Calculations on Cu3In (space group Pm-3m) (on the lattice of Cu3Al) with MS2 yield a density of states within about 0.2 eV of the Fermi level of 0.257 states/eV per atom and a mean Fermi velocity of 12.24 10⁵ m/s. Calculations on B2GaNSb2 (space group P3m1, trigonal) with PBEsol+D4+SOC yield a formation energy of 0.15 eV/atom. With DFT-HSE06, we obtain for AlB2InN4 (space group Pm, monoclinic) a theoretical band gap of 3.50 eV. Calculations on Na2YBiTeSe3 (space group Pm) with DFT-PBEsol yield a formation energy of -1.14 eV/atom. With WC+SOC, we obtain for CaS2Sn (space group P4/mmm, tetragonal) (under biaxial strain of +1.5% in the (001) plane) (remark: doubtful: so small a gap may close between the k-points) a theoretical band gap of 0.06 eV. With r2SCANh, we obtain for Cd3HgS2Se2 (space group R3m, rhombohedral) a theoretical band gap of 1.15 eV. Calculations on InLiMoOs (space group F-43m, cubic) with DFT-HSE06 yield a Poisson's ratio (Hill average) of 0.381, a longitudinal speed of sound in a polycrystal of 4.797 km/s, a transverse speed of sound in a polycrystal of 2.106 km/s and an elastic Debye temperature of 286.9 K. With r2SCAN+rVV10, we obtain for half-Heusler BiHfIr a volume of 21.8 Å³/atom. With DFT-PBEsol, we obtain for LiNbS3 (space group Amm2) (remark: without LO-TO splitting) a highest zone-center phonon frequency of 442 cm-1. With DFT-r2SCAN, we obtain for PbF3 (space group Fm-3m) (on the lattice of SnF3) a lowest optical phonon at the zone centre (negative if imaginary) of -100.2 cm⁻¹, a mean electronic relative permittivity of 3.162, a long-wavelength refractive index (mean over directions) of 1.778 and a birefringence (extraordinary less ordinary index) of 0.000. Calculations on Ba2NF (space group R-3m) (+2.4% biaxial strain in the (0001) plane, other dimensions held) with DFT-HSE06 yield a theoretical smallest direct gap of 1.912 eV. Calculations on Ag2CaSe4Sn (space group I-4, tetragonal) with DFT-HSE06 yield a mean electron effective mass of 0.18 m_e. As measured, MgSO4 (Pnma) at ambient pressure has a highest zone-centre phonon of 1256 cm⁻¹ (powder, Raman spectroscopy). With DFT-r2SCAN, we obtain for alpha-magnesium sulphate (under an applied pressure of 2.5 GPa) (remark: without LO-TO splitting) a highest zone-center phonon frequency of 1255 cm-1. With DFT-r2SCAN, we obtain for Al2AsGaP2 (space group P3m1, trigonal) (-1% strain applied along the [11-20] axis) a lattice constant a of 3.913 Å, a lattice constant c of 9.598 Å, a density of 3.422 g/cm³, a mean distance to the nearest neighbour of 2.377 Å, a shortest distance from Ga to its first shell of neighbours of 2.378 Å and a longest distance from Ga to its first shell of neighbours of 2.449 Å. Calculations on TbY2AuZn2 (space group P-3m1) with DFT-PBEsol yield a density of states within about 0.4 eV of the Fermi level of 1.680 states/eV per atom, a spin polarisation near the Fermi level of -51.11 % and a largest spin moment on one atom of 5.728 μB. With LMBJ, we obtain for O2SScY (space group P4mm, tetragonal) a theoretical smallest direct gap of 4.524 eV. With DFT-r2SCAN, we obtain for BeBrCl2Cs (space group Cc, monoclinic) (-1.2% strain applied along the [100] axis) a lattice constant a of 7.335 Å, a lattice constant b of 14.13 Å, a lattice constant c of 6.005 Å, a density of 3.124 g/cm³, a mean distance to the nearest neighbour of 2.343 Å and a shortest distance from Cs to its first shell of neighbours of 3.546 Å. Calculations on AgAlInLa (space group F-43m, cubic) with BEEF-vdW yield a volume of 24.5 Å³/atom. Calculations on Bi2In2Se5 (space group P-3m1, trigonal) with rVV10 (remark: without LO-TO splitting) yield a highest zone-center phonon frequency of 158 cm-1. With HSE06+D3, we obtain for GaInSe2 (space group P3m1, trigonal) (under an applied pressure of 1.5 GPa) a lowest optical phonon at the zone centre (negative if imaginary) of 20.71 cm⁻¹. Calculations on Ga3InS4 (space group Pm, monoclinic) with DFT-PBEsol (remark: doubtful) yield a mean distance to the nearest neighbour of 2.355 Å, a lattice constant a of 4.544 Å, a lattice constant c of 9.867 Å and a mean distance from Ga to its 4 nearest neighbours of 2.393 Å. With OFR2, we obtain for Al2GaIn2Sb5 (space group I-4m2, tetragonal) a formation energy of -0.18 eV/atom. Calculations on AuBiCu2Se4 (space group I-42m, tetragonal) with BEEF-vdW yield a density of states within about 0.4 eV of the Fermi level of 0.666 states/eV per atom. With DFT-PBEsol, we obtain for SrGa2P2 (space group P63/mmc) (remark: without LO-TO splitting) a highest zone-center phonon frequency of 310 cm-1.